Computed values

Within GGA-PBE, monoclinic NbCuO<sub>3</sub> (C2/m) is found to have a calculated smallest direct gap of 1.149 eV. In experiments on NbCuO3 (Pc), the band gap is 1.57 eV (powder, diffuse reflectance).

tetragonal Ni<sub>6</sub>CoPt (P4/mmm) was studied in PET-OMat-S (machine-learned potential), where its volume equals 11.5 Å³ per atom.

trigonal BaCd<sub>2</sub>SbBi (P3m1) was studied in GGA-PBE, where its lowest optical phonon at the zone centre (negative if imaginary) equals 33.72 cm⁻¹.

Within PBE+D3(BJ), a substitutional vanadium impurity at the molybdenum site in hexagonal MoTaS<sub>4</sub> (P-6m2) ((0001)-oriented, in-plane biaxial strain of -1.2%, 1 of 4 sites doped) (remark: doubtful) is found to have a density of states within about 0.4 eV of the Fermi level of 0.455 states/eV per atom.

wurtzite AlP (10-10) (10.0 Å thick film) was studied in LDA, where its ionization potential equals 5.84 eV.

D019 SnTi<sub>3</sub> (0001) (7.0 Å thick film) was studied in PET-MAD-S 1.6 (machine-learned potential), where its surface energy equals 1.74 J/m².

orthorhombic Bi<sub>2</sub>Ca (001) (Cmcm) (4.5 Å thick film) was studied in r²SCAN+D3(BJ), where its calculated band gap equals 0.00 eV. Measurements on bulk Bi2Ca (Cmcm) find a band gap of 0 eV (a metal, no gap).

Within r²SCAN, the (11-20) surface of Si2CGe (P3m1) (3.4 Å film) is found to have a surface energy of 0.41 J/m².

CdHgZn6Se8 (Cm) was studied in SevenNet-0 (machine-learned potential), where its bulk modulus equals 52 GPa.

monoclinic ordered Ta<sub>0.5</sub>Nb<sub>0.5</sub>Al<sub>3</sub> (C2/m) was studied in GGA-PBE, where its lattice constant a equals 9.422 Å, its lattice constant b equals 3.854 Å and its lattice constant c equals 7.709 Å.

tetragonal AgLaOS (100) (P4/nmm) (8.1 Å thick film) was studied in HSE06@PBE, where its electron affinity equals 2.45 eV.

V<sub>C</sub><sup>0</sup> (next to 4 Si) in tetragonal ordered Si<sub>0.5</sub>Ge<sub>0.5</sub>C (P-4m2) (32-atom cell, chemical potentials of the pure elements) was studied in PET-OMat-S (machine-learned potential), where its formation energy equals 3.71 eV.

monoclinic CuNi<sub>3</sub>Co<sub>2</sub> (Cm) was studied in rSCAN (remark: doubtful: it includes the strain energy of another functional's geometry), where its formation energy equals 0.05 eV per atom.

An ultrathin sheet of Y<sub>4</sub>C<sub>4</sub>IBr<sub>3</sub> was studied in PET-MAD-S 1.6 (machine-learned potential), where its energy of mixing from YCI and YCBr as such sheets equals 1.105 meV/atom.

hexagonal NbC (10-10) (P6<sub>3</sub>/mmc) (9.6 Å thick film) was studied in GGA-PBE, where its surface energy equals 2.02 J/m². Measurements on NbC (Fm-3m) find a mean surface energy of 2.35 J/m².

Within GGA-PBE, Hg<sub>In</sub> in orthorhombic InAgOSe (I2<sub>1</sub>2<sub>1</sub>2<sub>1</sub>) (Hg doping level: 25%) is found to have a lattice constant a of 5.268 Å, a lattice constant b of 6.008 Å, a lattice constant c of 10.97 Å, a mean distance from the doped site to its 2 nearest neighbours of 2.357 Å and a change in volume per atom of -0.130 %.